DFT results

Calculations on ReSTe (space group F-43m) with WC yield an energy of formation of -0.41 eV/atom.
With r2SCAN+rVV10, we obtain for CN<sub>2</sub>TaTi<sub>2</sub> (space group Imm2, orthorhombic) an energy of formation of -1.54 eV/atom.
Calculations on AsClMg<sub>4</sub>Se<sub>2</sub> (space group I4/mmm, tetragonal) with WC (remark: doubtful: it includes the strain energy of another functional's geometry) yield an energy of formation of -1.15 eV/atom.
With r2SCAN, we obtain for BiMn<sub>4</sub>Rh<sub>4</sub>Sb<sub>3</sub> (space group P-43m, cubic) an energy of formation of -0.40 eV/atom.
With vdW-DF-C09, we obtain for SrTaO2 (space group C2/m) an energy of formation of -2.19 eV/atom.
Calculations on Ge<sub>3</sub>Mo<sub>2</sub>Si<sub>5</sub>W<sub>2</sub> (space group P4mm, tetragonal) with vdW-DF3-opt1 yield an energy of formation of -0.26 eV/atom.
Calculations on As<sub>2</sub>GaIn<sub>2</sub>Sb (space group I-4m2, tetragonal) with LDA yield an energy of formation of -0.16 eV/atom.
Calculations on A15 GeV<sub>3</sub> (space group Pm-3n, cubic) with GAM yield an energy of formation of -0.44 eV/atom. In the lab, it shows a formation enthalpy of -141.2 kJ/mol (cubic, 298 K).
With SevenNet-0 (machine-learned potential), we obtain for MnRu2As (space group Fm-3m) an energy of formation of -0.16 eV/atom.
Calculations on As<sub>3</sub>In<sub>4</sub>P (space group Cm, monoclinic) with HSE06 yield an energy of formation of -0.34 eV/atom.
Calculations on CuS<sub>2</sub>Sn (space group Pmna, orthorhombic) with MS-PBEl yield an energy of formation of 0.05 eV/atom.
Calculations on BrLa<sub>3</sub>O<sub>4</sub> (space group P4/mmm, tetragonal) with PBEsol yield an energy of formation of -3.31 eV/atom.
Calculations on Y2O2Se (space group P-3m1) with r2SCAN yield an energy of formation of -3.44 eV/atom.
Calculations on Cd<sub>2</sub>PbRb<sub>2</sub>Se<sub>4</sub> (space group C2/m, monoclinic) with WC yield an energy of formation of -0.87 eV/atom.
Calculations on N<sub>4</sub>S<sub>3</sub>Sb<sub>2</sub>Se (space group Cm, monoclinic) with r2SCAN+D3(BJ) yield an energy of formation of -0.12 eV/atom.
With PBEsol, we obtain for AlB2-type magnesium diboride an energy of formation of -0.13 eV/atom. Measurements on it find a formation enthalpy of -55.66 kJ/mol (calorimetry).